Simulation summary

| formula | symmetry | observed | method | energy of formation [eV/atom] |
|---|---|---|---|---|
| cubic Laves phase LaAl2 | Fd-3m | formation enthalpy -150.62 kJ/mol (298 K) | BLYP | -0.50 |
| Na7Co2O6 | C2/c | - | PBEsol | -1.25 |
| Ba2YInSe5 | Cmc21 | - | SCAN | -1.89 |
| neodymium(III) telluride (Nd2Te3) | Pnma | Nd2Te3 (phase not stated): formation enthalpy -190 kcal/mol (298 K) | vdW-DF-cx | -1.50 |
| Fe3Al2Si3O12 | Ia-3d | formation enthalpy -5261.3 kJ/mol (almandine, 298 K) | r2SCAN | -2.56 |
| Li3N | P6/mmm | formation enthalpy -165 kJ/mol (298 K) | HSE06 | -0.38 |
| Hg3Se2Br2 | C2/m | - | r²SCAN+D3 | -0.45 |
| zirconium dodecaboride (ZrB12) | Fm-3m | - | BLYP | -0.21 |
| C14 YOs2 | P63/mmc | formation enthalpy -74.4 kJ/mol (powder, direct synthesis calorimetry at 1473 K) | PET-MAD (a learned potential that was trained on r²SCAN), at its own relaxed structure and not DFT's | -0.35 |
| rock-salt AgCl | Fm-3m | formation enthalpy -127.1 kJ/mol (298 K) | PBE | -0.44 |
| samarium aluminate (SmAlO3) | Pnma | formation enthalpy -1790 kJ/mol (perovskite, 298 K) | B3LYP | -3.59 |
| strontium magnesium fluoride (SrMgF4) | P21 | - | r2SCAN | -4.04 |